compound; space group; case; expt.; theory; remark; atomic volume [Å³ per atom]
hcp Mg; P63/mmc; +1% biaxial strain in the (0001) plane; unstrained Mg (P63/mmc): volume 23.79 Å³/atom (diffraction); TPSS; doubtful: the k-mesh, or the interpolation on it, may be too coarse; 23.0